## CsRbTlBi (Imm2), (010) surface, 12.5 Å film
HISS results
calculated minimum direct band gap: 0.470 eV

## Cu₂HgGeS₂Se₂ (Fmm2, no. 42), (110) face, slab thickness = 11.2 Å
HSE12 results
calculated minimum direct band gap: 0.417 eV

## BaMg₂As₂ (I4/mmm, no. 139), (100) face, slab thickness = 17.2 Å
HSE results
calculated minimum direct band gap: 1.042 eV

## HfSeTe (Pm, no. 6)
HSE06+D3(BJ) results
remark: doubtful
calculated minimum direct band gap: 0.305 eV

## HfNiGe (F4̄3m, no. 216), (110) face, slab thickness = 12.3 Å
r²SCAN results
calculated minimum direct band gap: 0.418 eV

## Hg2SiS4 (I-42m)
GGA-PBEsol results
calculated minimum direct band gap: 1.349 eV

## CaMgF₄, (001)-oriented slab, ~8 Å thick, indexed on the ordered crystal's axes, outermost F replaced by H
HSE results
calculated minimum direct band gap: 5.705 eV

## MgHg₃ZnTe₅ (R3m, no. 160), (112̄0) face, slab thickness = 4.5 Å
GGA-PBEsol results
calculated minimum direct band gap: 1.690 eV

## BaMg₂FeH₈ (P3̄m1, no. 164), (101̄0) face, slab thickness = 11.7 Å
HSE results
calculated minimum direct band gap: 3.677 eV

## double perovskite Sr₂YTaO₆, (010) face, slab thickness = 5.9 Å
HSE results
calculated minimum direct band gap: 4.399 eV
expt.: bulk Sr2YTaO6 (P21/c): optical gap = 4.7 eV (at room temperature, from the onset of optical absorption)

## Zr₂Pd₂AlSb (I4̄2d, no. 122), (110) face, slab thickness = 11.0 Å
HISS+SOC results
remark: doubtful: the gap is so narrow that the bands may be crossed or inverted
calculated minimum direct band gap: 0.220 eV

## Cd₃Zn₂SeTe₄ (Imm2, no. 44)
r²SCAN results
calculated minimum direct band gap: 1.161 eV

## CsCdTlCl₆ (P312, no. 149), (112̄0) face, slab thickness = 10.2 Å
GGA-PBEsol results
calculated minimum direct band gap: 2.043 eV

## K₂CuNbSe₄ (Fddd, no. 70)
DFT-LDA results
calculated minimum direct band gap: 1.827 eV

## ordered SnS₁.₅Se₀.₅ (P1̄, no. 2)
DFT-LDA results
calculated minimum direct band gap: 0.912 eV

## Sr₂GeO₄ (Fddd, no. 70), (010) face, slab thickness = 7.8 Å
OFR2 results
calculated minimum direct band gap: 2.515 eV

## SrCuInSe₃ (P2₁/m, no. 11), (001) face, slab thickness = 17.0 Å
HSE results
calculated minimum direct band gap: 1.001 eV

## Li₂O (Pnma, no. 62), (010) face, slab thickness = 4.6 Å
HSE12s results
calculated minimum direct band gap: 3.789 eV

## K₂Pd₃Te₄ (Fmmm, no. 69)
GW (G0W0@r2SCAN) results
calculated minimum direct band gap: 1.276 eV

## Zn₃S₂Se (P31m, no. 157), (101̄0) face, slab thickness = 5.8 Å
DFT-LDA results
calculated minimum direct band gap: 2.455 eV

## Ge₃C₂ (Imm2, no. 44), (110) face, slab thickness = 8.1 Å
DFT-LDA results
remark: doubtful: the gap is so narrow that the bands may be crossed or inverted
calculated minimum direct band gap: 0.333 eV

## ScCuO₂, (112̄0)-oriented slab, thickness ≈ 10 Å, In substituted for the outermost Sc
HSE results
calculated minimum direct band gap: 2.101 eV

## Ag₂SiTe₃ (Imm2, no. 44), (010) face, slab thickness = 19.4 Å
HSEsol+SOC results
remark: doubtful: the gap is so narrow that the bands may be crossed or inverted
calculated minimum direct band gap: 0.131 eV

## rutile SnO₂ (P4₂/mnm, no. 136), (101) face, slab thickness = 8.0 Å
PBEsol+D3(BJ) results
calculated minimum direct band gap: 0.655 eV
expt.: bulk SnO2 (tetragonal, P42/mnm): band gap = 3.6 eV

## Sr2BiI (R-3m), (11-20) surface, 4.9 Å film
HSE results
calculated minimum direct band gap: 1.570 eV

## TiSnSe₄ (P2/c, no. 13), nanosheet, 1 ML
rVV10 results
calculated minimum direct band gap: 0.340 eV

## Zn₃Se₂Te (I4̄m2, no. 119)
N12 results
calculated minimum direct band gap: 1.023 eV

## ScInGa₂N₄ (C2/m, no. 12)
r²SCAN results
calculated minimum direct band gap: 2.414 eV

## RbCaF3 (P4/mbm)
PBEsol+D3(BJ) results
calculated minimum direct band gap: 6.504 eV
expt.: RbCaF3 (Pm-3m): band gap = 10.9 eV

## Sr₂In₂O₅, (100)-oriented slab, ~14 Å thick, indexed on the ordered crystal's axes, outermost Sr replaced by Pb
HSE results
calculated minimum direct band gap: 3.582 eV

## YTaN₂O (Pnma, no. 62), (100) face, slab thickness = 8.5 Å
HSE results
calculated minimum direct band gap: 2.646 eV
expt.: bulk YTaN2O (alloy, Pnma): band gap = 2.1 eV (diffuse reflectance)

## Cs₃K₂AuAs₂, (112̄0)-oriented slab, ~9 Å thick, indexed on the ordered crystal's axes, outermost Au replaced by In
HISS+SOC results
remark: doubtful: the gap is so narrow that the bands may be crossed or inverted
calculated minimum direct band gap: 0.108 eV